Calculated properties

As measured, WMoSe4 (alloy, P63/mmc) has a smallest direct gap of 1.56 eV (optical absorption at room temperature). According to HSE06 hybrid DFT, WMoSe₄ in P6̄m2 has a calculated smallest direct gap of 1.69 eV.
As measured, LiBO2 (P21/c) has an optical gap of 7.56 eV (vacuum-UV transmission cutoff). According to HSE06 hybrid DFT, LiBO2 in Cmc21 has a calculated smallest direct gap of 7.07 eV.
At the HSE06 hybrid DFT level, MnCoP₄ in P2₁2₁2 shows a calculated smallest direct gap of 0.38 eV.
According to HSE06 hybrid DFT, Li₁₈ZnNi₃Mn₄(CO₃)₈F₁₈ in P3 has a calculated smallest direct gap of 2.59 eV.
At the r2SCAN meta-GGA level, MgBe₂₅Te₂₆ in P3 shows a bulk modulus of 58 GPa.
According to r2SCAN meta-GGA, CoRuSi₂ in R3 has a highest magnetic moment on any atom of 0.99 μB, a net magnetization of 0.24 T, an absolute DOS spin polarization at EF of 60 % and an energy gain of the FM state over the most stable alternative spin configuration of 14 meV per magnetic atom.
According to r2SCAN meta-GGA, Pb₂TeI₂ in R3̄m has an optical dielectric constant calculated with r2SCAN of 8.77.
According to G₀W₀@r2SCAN, AgZn₃ in Pmmn has a G0W0 quasiparticle lifetime of electrons 2 eV above the Fermi level of 22.7 fs, a G0W0 electron inelastic mean free path at 2 eV of 25.0 nm, a G0W0 electron inelastic mean free path at 5 eV of 5.1 nm, a τh at 2 eV (G₀W₀) of 14.1 fs and a G0W0 hole inelastic mean free path at 2 eV of 17.2 nm.
According to r2SCAN+rVV10, the (101̄4) face of CsNa₈Br in R3m has a surface energy of 0.19 J m-2.
In the lab, MnSe (P63mc) shows a volume of 24.70 Å³/atom (diffraction). At the r2SCAN, at 300 K with vibrations level, MnSe in P63/mmc shows a phonon-corrected volume V at room temperature from the r2SCAN meta-GGA of 20.16 Å3/atom.
According to r2SCAN+rVV10, the (120) face of InAl₄N₅ in I4̄ has a surface energy of 2.46 J m-2.
According to r2SCAN+rVV10, La₇AcO₈Te₂Se₂ in Amm2 has a magnetization M of 0.00 μB per atom.
At the r2SCAN, of the electrons alone, at long wavelengths level, Bi₂GeTe₄ in R3̄m shows a birefringence δ of 1.073 and a refractive index of 5.421.
According to r2SCAN+rVV10, ThMo₆Se₈ in R3̄ has a G-modulus of 53 GPa and an elastic modulus of 134 GPa.
At the r2SCAN meta-GGA level, DyMnB₄ in Pbam shows a calculated density of 7.46 g cm⁻³, a decomposition energy ΔEd (compound minus competing phases) of -65 meV atom⁻¹ and an electronic density of states at the Fermi level N(EF) of 0.25 per eV per atom.
At the r2SCAN+rVV10 level, K₂HfReO₆ in R3̄m (remark: the magnetic order is undecided) shows a magnetization M of 0.10 μB per atom.
According to r2SCAN meta-GGA, TiV₂ in P6/mmm has a calculated density of 5.62 g cm⁻³, a decomposition energy ΔEd (compound minus competing phases) of 155 meV atom⁻¹, a cohesive energy of 4.54 eV atom⁻¹ and an electronic density of states at the Fermi level N(EF) of 1.14 per eV per atom.
According to BSE on r2SCAN, NH4F in P63mc (element: N) has a redshift of the first nitrogen K-edge peak from the conduction band onset by the Bethe-Salpeter equation of 0.8 eV and a N K-edge linear dichroism of 0.66 Mb.
According to r2SCAN+rVV10, Mg₂SeS in P4/mmm has an enthalpy of formation of -1.56 eV atom⁻¹.
According to HSE06 hybrid DFT, Si₂O(O₂)₃ in R3̄m has a calculated smallest direct gap of 4.64 eV.
At the r2SCAN meta-GGA level, the (100) face of Rb₂Sn₂O₃ in Pnma shows a surface energy of 0.12 J m-2.
According to HSE06 hybrid DFT, Si13F42 in Pm has an enthalpy of formation of -3.11 eV atom⁻¹.
At the r2SCAN meta-GGA level, MgAl₃ in Pm3̄m shows a calculated density of 2.54 g cm⁻³, a decomposition energy ΔEd (compound minus competing phases) of 17 meV atom⁻¹, a cohesive energy of 3.12 eV atom⁻¹ and an electronic density of states at the Fermi level N(EF) of 0.33 per eV per atom.
According to r2SCAN meta-GGA, Sc3Zr3TaN8 in C2/m has an enthalpy of formation of -1.90 eV atom⁻¹.